Calculated properties

Cs2PdHgICl5 (space group I4mm, tetragonal)
functional: PBE
formation energy: -1.17 eV per atom

MgZnO2 (space group P3m1, trigonal)
functional: r2SCAN
formation energy: -2.30 eV per atom

FePtSi4 (space group R-3m)
functional: PET-OMat-S (machine-learned potential)
formation energy: -0.41 eV per atom

Ni3Sn4 (space group C2/m)
functional: LDA
remark: doubtful: it includes the strain energy of another functional's geometry
formation energy: -0.12 eV per atom
experimental value: formation enthalpy = -168 kJ/mol, or -0.2487 eV/atom (solution calorimetry in liquid tin)

Ru2Fe2PdNi3 (space group P4mm, tetragonal)
functional: MACE-MPA-0 (machine-learned potential)
formation energy: 0.10 eV per atom

hafnia (space group P-3m1, trigonal)
functional: r2SCAN
remark: doubtful: it includes the strain energy of another functional's geometry
formation energy: -3.51 eV per atom
experimental value: HfO2 (phase not stated): formation enthalpy = -1113.7 kJ/mol

Sn2Si3C5 (space group P3m1, trigonal)
functional: PBE
formation energy: 0.32 eV per atom

SnGeS2 (space group Pmc21, orthorhombic), 2D sheet, 1 layer
functional: PET-OMAD-S (machine-learned potential)
remark: doubtful: it includes the strain energy of another functional's geometry
formation energy: -0.30 eV per atom